[DFT-LDA] orthorhombic F3HMgRb2 (100) (Immm), 10.1 Å film: ionization potential = 4.81 eV
[PET-MAD-S 1.6 (machine-learned potential)] tetragonal P3Pd2Pt2Sr2 (I-4m2): formation energy = -1.04 eV/atom
[r2SCAN meta-GGA] monoclinic NiPt2Ru3 (010) (Cm), 6.8 Å film: density of states within about 0.2 eV of the Fermi level = 1.063 states/eV per atom, spin polarisation near the Fermi level = -0.27 %, largest spin moment on one atom = 1.551 μB
[r2SCAN meta-GGA] HoAgTe2 (P-421m): volume = 29.8 Å³/atom
[DFT (PBEsol)] cubic Ba2LiO6Ru (110) (Fm-3m), 8.5 Å film: density of states within about 0.2 eV of the Fermi level = 0.478 states/eV per atom, spin polarisation near the Fermi level = 1.32 %, largest spin moment on one atom = 0.668 μB
[TASK] monoclinic AuBaBiSe3 (100) (P21/m), 8.4 Å film: work function = 4.14 eV
[DFT (PBEsol)] monoclinic Ga2ScSe6Y3 (Cm): longitudinal speed of sound in a polycrystal = 4.168 km/s, transverse speed of sound in a polycrystal = 2.368 km/s, elastic Debye temperature = 275.2 K
[PBEsol+DMFT] trigonal AuCo2Cu3Sn6 (P312): largest lasting moment of a d shell in the paramagnet = 0.264 μB, largest instantaneous moment of a d shell = 1.397 μB
[HSE06+D3(BJ)] rhombohedral TaTe2 (tantalum(IV) telluride) (R3m), two-dimensional structure, 1 layer: calculated band gap = 0.00 eV [experiment: bulk TaTe2 (C2/m): band gap = 0 eV (metallic, no gap)]
[SOGGA] Au2Al (Pnma), (100) surface, 10.2 Å film: work function = 4.64 eV
[DFT (PBEsol)] tetragonal GaMn3Pt12 (P4/mmm), iridium at the platinum position (site 3 of 5), 8.33% Ir: lattice constant a = 3.859 Å, lattice constant c = 15.55 Å, mean distance from the doped site to its 12 nearest neighbours = 2.715 Å, change in volume per atom = -0.575 %
[HSE06 hybrid DFT] orthorhombic AlGd3O6 (Cmc21): calculated widest gap near the Fermi level = 5.679 eV, calculated gap between filled and empty levels = 5.679 eV, largest spin moment on one atom = 6.930 μB
[r2SCAN meta-GGA] rhombohedral Al3CuTi2 (R-3m): lattice constant a = 5.122 Å, lattice constant c = 11.91 Å
[r2SCAN meta-GGA] Pt4Pd5Ge4 (P-1), neutral Pt vacancy, 26-atom cell: mean outward shift of the defect site's first shell of neighbours = -0.088 Å, largest shift of a host atom = 0.160 Å
[HISS] tetragonal PPdSr (I41md): density of states within about 0.4 eV of the Fermi level = 0.339 states/eV per atom
[optB86b-vdW] triclinic IrNb4Ru5 (P-1) (remark: doubtful: it includes the strain energy of another functional's geometry): formation energy = -0.22 eV/atom
[HISS] monoclinic Cs2K2O4Os (010) (C2/m), 6.4 Å film: largest spin moment on one atom = 0.983 μB
[DFT (PBEsol)] SrMgAu2Ge2 (P-3m1): lowest optical phonon at the zone centre (negative if imaginary) = 53.17 cm⁻¹
[r2SCAN meta-GGA] MgPt3O6 (Cmmm), Na substituting for Mg, 1 in 6: lattice constant a = 7.132 Å, lattice constant b = 9.972 Å, lattice constant c = 3.159 Å, mean distance from the doped site to its 8 nearest neighbours = 2.376 Å, change in volume per atom = 0.279 %
[HSE06 hybrid DFT] orthorhombic Ba3O9SnTi2 (Cmm2), neutral antisite barium on the titanium sublattice, 30-atom cell (remark: doubtful: the result may have an error that comes from the set-up or the analysis): mean outward shift of the defect site's first shell of neighbours = 0.368 Å
[r2SCAN meta-GGA] monoclinic AlCa3Mg2 (P2/m), neutral magnesium vacancy (next to 8 Ca and 6 Mg), 48-atom cell (remark: doubtful: the result may have an error that comes from the set-up or the analysis): mean outward shift of the defect site's first shell of neighbours = 0.034 Å
[HSE06 hybrid DFT] tetragonal BaGe3Mg4 (P4/mmm), neutral germanium self-interstitial, 32-atom cell: density of states within about 0.4 eV of the Fermi level = 0.155 states/eV per atom
[SevenNet-l3i5 (machine-learned potential)] tetragonal Ge2Si2TaW (110) (P4/mmm), 4.6 Å film: surface energy = 1.01 J/m2
[HSE06 hybrid DFT] orthorhombic Ru6Si5Ti (010) (Cmmm), 6.2 Å film: density of states within about 0.2 eV of the Fermi level = 0.348 states/eV per atom
[r2SCAN meta-GGA] rhombohedral AlBaCuZn (R3m), neutral antisite zinc on the copper sublattice, 32-atom cell, from the pure elements: formation energy = 0.05 eV
[r2SCAN meta-GGA] trigonal AsAuHLa (11-20) (P3m1), 10.8 Å film: calculated band gap = 0.19 eV
[OFR2] monoclinic N6NbTi3Zr2 (Pm), neutral antisite zirconium on the titanium sublattice (site 1 of 3), 24-atom cell: density of states within about 0.4 eV of the Fermi level = 0.373 states/eV per atom
[HSE06 hybrid DFT] anti-ReO3 tricopper nitride, calcium at the copper position, 1 in 24: calculated widest gap near the Fermi level = 0.709 eV, calculated gap between filled and empty levels = 0.000 eV [experiment: undoped Cu3N (anti-ReO3, Pm-3m): optical gap = 1.92 eV (UV-vis absorption)]
[rVV10] triclinic Re2SSe7W2 (P1), neutral antisite tungsten on the selenium sublattice (site 3 of 7), 24-atom cell (remark: doubtful: the cells may differ in a second way, such as a distortion that only some of them made, so their differences needn't come from the stated change): density of states within about 0.4 eV of the Fermi level = 0.441 states/eV per atom
[r2SCAN meta-GGA] Co2NiCu3 (P3m1), Fe substituting for Cu (site 1 of 6), 16.7% Fe: lattice constant a = 2.480 Å, mean distance from the doped site to its 12 nearest neighbours = 2.529 Å, change in volume per atom = 0.312 %
[HSE06 hybrid DFT] orthorhombic Al8P5Sb3 (Amm2), germanium at the phosphorus position (site 1 of 4), 1 in 20: calculated gap between filled and empty levels = 0.000 eV
[DFT-LDA] triclinic Cd2Te3Zn (P1), neutral interstitial copper, 36-atom cell, from the pure elements (remark: doubtful: it includes the strain energy of another functional's geometry): formation energy = 2.15 eV